Simulation summary

GaNF (space group C2/m) | hybrid DFT (HSE06) | calculated minimum vertical band gap 4.091 eV
stannite-type CuMn2InSe4 (space group I-42m) | hybrid DFT (HSE06) | calculated minimum vertical band gap 1.900 eV | hole eff. mass (directional harmonic avg.) 0.547 m_e | maximum spin magnetic moment on a single atom 4.512 μB
beta-magnesium molybdate, -2.25% biaxial strain in the (001) plane, other dimensions held | PBEsol0 | calculated minimum vertical band gap 6.067 eV; vs experiment: MgMoO4 (C2/m): optical gap = 4.97 eV (the energy at which the edge's Urbach tails converge, from 100 to 500 K, by optical absorption, on a single crystal)
PbSiP2 (space group No. 122) | hybrid DFT (HSE06) | calculated minimum vertical band gap 0.804 eV
Mg3Cd2ZnTe6 (space group No. 156) | AM05 | calculated minimum vertical band gap 1.090 eV
ordered CrS1.5Se0.5 (space group No. 156), +1% biaxial strain in the (0001) plane | HSE12 | calculated minimum vertical band gap 0.799 eV
C6H18Cl4P2Si (space group No. 14), at 2 GPa | RS-DDH | calculated minimum vertical band gap 7.030 eV
CaCd5Se6 (space group No. 12), on the lattice of CaMg5Se6 | hybrid DFT (HSE06) | calculated minimum vertical band gap 1.318 eV